Task: estimate the r2SCAN+D3(BJ) result for lithium lanthanum gold oxide (LiLa₄AuO₈) [Cmmm, orthorhombic].
Answer: volume per atom 14.5 A^3/atom
When it is measured, the volume is 14.80 Å³/atom (diffraction).

Task: estimate the PET-OMat-S (machine-learned potential) result for hcp La [P6₃/mmc, hexagonal].
Answer: volume per atom 37.6 A^3/atom
In experiments on La (Fm-3m), the volume is 37.13 Å³/atom (diffraction).

Task: estimate the DFT (LDA) result for Pb2HfTaO6 [P4/mmm].
Answer: volume per atom 13.3 A^3/atom

Task: estimate the DFT-PBEsol result for C1 Ca1 O3 [R3̄c, rhombohedral] (at 5 GPa).
Answer: volume per atom 11.5 A^3/atom
As measured, C1 Ca1 O3 (R-3c) at ambient pressure has a volume of 12.25 Å³/atom (297 K, diffraction).

Task: estimate the DFT-r2SCAN result for silver tin arsenide (AgSnAs) [P4₂/mmc, tetragonal] (on the lattice of AgPbAs).
Answer: theoretical VBM–CBM gap 0.00 eV

Task: estimate the DFT-PBEsol result for strontium niobium oxide (SrNb₂O₆) [P4/mmm, tetragonal] (+1.5% biaxial strain in the (001) plane).
Answer: lattice parameter a 3.983 Å, c 7.892 Å, volumetric mass density 4.899 g/cc, average nearest-neighbor distance 2.053 Å, distance from strontium to the closest atom in its first coordination shell 2.708 Å and longest Sr–X distance (X = first-shell neighbor) 2.817 Å
When unstrained SrNb2O6 (monoclinic, P21/c) is measured, the density is 5.11 g/cm³ (298 K).

Q: What does DFT-PBE give for ordered Ge₀.₅Si₀.₅O₂ [Fmmm, orthorhombic]?
A: The volume per atom is 19.7 A^3/atom.

Q: What does DFT-PBEsol give for ordered Mg₀.₅Zn₀.₅GeO₃ [R3, rhombohedral]?
A: The average electron effective mass is 0.26 m₀.

Q: What does optB88-vdW give for Cd3 S1 Te2 [Cm, monoclinic] (at 0.5 GPa)?
A: The volume per atom is 32.4 A^3/atom.

Task: estimate the WC result for Al [Fm-3m] (remark: doubtful: it includes the strain energy of another functional's geometry).
Answer: energy relative to hcp -33.55 meV atom⁻¹

Task: estimate the HSE06@PBE result for ordered In₀.₇₅Ga₀.₂₅P [P3m1, trigonal] (-1% uniaxial strain along [1-100]).
Answer: theoretical VBM–CBM gap 1.12 eV
When In0.75Ga0.25P (P63mc) is measured, the band gap is 1.6 eV (nanostructure, 10 K, photoluminescence assigned to band-to-band emission).

Task: estimate the DFT-PBEsol result for tin hafnium germanide (Sn₂Hf₃Ge₅) [R3m, rhombohedral].
Answer: DOS at E_F 0.107 states/eV per atom

Q: What does vdW-DF-cx give for gold copper germanide (AuCuGe₂) [P3̄m1, trigonal] (+2% biaxial strain in the (10-10) plane, other dimensions held)?
A: The DOS near E_F (about ±0.2 eV) is 0.372 states/eV per atom and the mean magnitude of the group velocity on the Fermi surface is 9.748 10⁵ m/s.

Task: estimate the GW (G0W0 from PBE) result for Cd1 Cs2 O6 S1 Se1 [R3m, rhombohedral].
Answer: theoretical VBM–CBM gap 5.39 eV

Task: estimate the DFT-PBEsol result for NbV4Si3 [I4/mcm].
Answer: DOS near E_F (about ±0.4 eV) 0.754 states/eV per atom

Task: estimate the PBE0 result for ordered MoS₀.₇₅Te₁.₂₅ [Pm, monoclinic] (+3% biaxial strain in the (001) plane).
Answer: theoretical VBM–CBM gap 1.40 eV

Q: What does DFT (LDA) give for cadmium tin oxide (CdSnO₂) [P4mm, tetragonal]?
A: The theoretical E_g^dir is 1.121 eV.

Q: What does DFT-r2SCAN give for ordered W₀.₇₅Mo₀.₂₅Ge₀.₂₅Si₁.₇₅ [Cm, monoclinic]?
A: The lattice parameter a is 8.484 Å, the lattice constant b is 3.226 Å, the c is 12.47 Å, the volumetric mass density is 9.313 g/cc, the average nearest-neighbor distance is 2.592 Å and the cell angle beta (conventional cell) is 106.7 deg.

Task: estimate the PBE0@PBE result for Be4TeO7 [F-43m].
Answer: theoretical VBM–CBM gap 4.02 eV

Q: What does DFT-HSE06 give for cesium silver indium chloride (Cs₂AgInCl₆) [Fm3̄m, cubic] (on the lattice of Cs2AgInBr6)?
A: The theoretical VBM–CBM gap is 2.78 eV.

Q: What does DFT-PBEsol give for ordered Hf₀.₅Ti₀.₅O₂ [I4̄m2, tetragonal] (-2.4% biaxial strain in the (001) plane)?
A: The lattice parameter a is 3.785 Å, the c is 10.38 Å, the volumetric mass density is 6.485 g/cc, the average nearest-neighbor distance is 1.964 Å, the distance from hafnium to the closest atom in its first coordination shell is 1.987 Å and the longest Hf–X distance (X = first-shell neighbor) is 2.164 Å.
Experiment gives unstrained Hf0.5Ti0.5O2 (Pbcn) a density of 7.21 g/cm³.

Task: estimate the DFT-r2SCAN result for SnSi3Ge4 [Cm] (-0.8% biaxial strain in the (001) plane).
Answer: energy relative to the unstrained structure 1.696 meV atom⁻¹ and half-trace of the in-plane stress tensor (compression negative) -1.482 GPa

Q: What does CHGNet 0.3.0 (machine-learned potential) give for a 2D form of ordered GeS₀.₅Se₀.₅ (+2% uniaxial strain in its plane, at right angles to a shortest lattice vector) (remark: doubtful: it relaxed to a cell whose proportions differ from the given one's by over 8%)?
A: The energy relative to the unstrained structure is 0.388 meV atom⁻¹ and the uniaxial membrane stress (negative in compression) is 0.119 N/m.

Task: estimate the rVV10 result for Ni6BGa2 [P-62m] (on the lattice of Ni6BSi2).
Answer: DOS at E_F 0.657 states/eV per atom

Q: What does PBE0 give for scandium fluoride (ScF₃) [Pm3̄m, cubic]?
A: The theoretical VBM–CBM gap is 9.42 eV.

Q: What does DFT-PBEsol give for Hf3TiN4 [Pm-3m] (+3% biaxial strain in the (001) plane)?
A: The DOS near E_F (about ±0.2 eV) is 0.390 states/eV per atom, the energy relative to the unstrained structure is 35.76 meV atom⁻¹ and the half-trace of the in-plane stress tensor (compression negative) is 16.96 GPa.

Task: estimate the PBE+D3(BJ) result for S4 Se4 Ta1 W3 [P3m1, trigonal] (-1.5% uniaxial strain along [1-100]).
Answer: volume per atom 18.8 A^3/atom

Task: estimate the DFT-PBE result for SiGe [P21/m] (+2.4% biaxial strain in the (001) plane, other dimensions held) (remark: doubtful: the gap is so narrow that the bands may be inverted).
Answer: hole conductivity effective mass (directional harmonic mean) 0.101 m₀

Q: What does HSE06@PBE give for a 2D form of tin zirconium sulfide (SnZr₂S₆)?
A: The ionization energy is 7.23 eV.

Q: What does GW (G0W0 from LDA) give for B3 BeS (-3% uniaxial strain along [001], other dimensions held)?
A: The theoretical VBM–CBM gap is 4.27 eV.
When unstrained BeS (F-43m) is measured, the band gap is 5.5 eV.

Q: What does DFT-PBE give for ordered Ba₀.₅Ca₀.₅ZrO₃ [P4/mmm, tetragonal]?
A: The average electron effective mass is 0.51 m₀.

Q: What does PET-OMAD-S (machine-learned potential) give for zinc indium vanadium arsenide (Zn₂InVAs₄) [I4̄, tetragonal]?
A: The bulk modulus K is 65 GPa.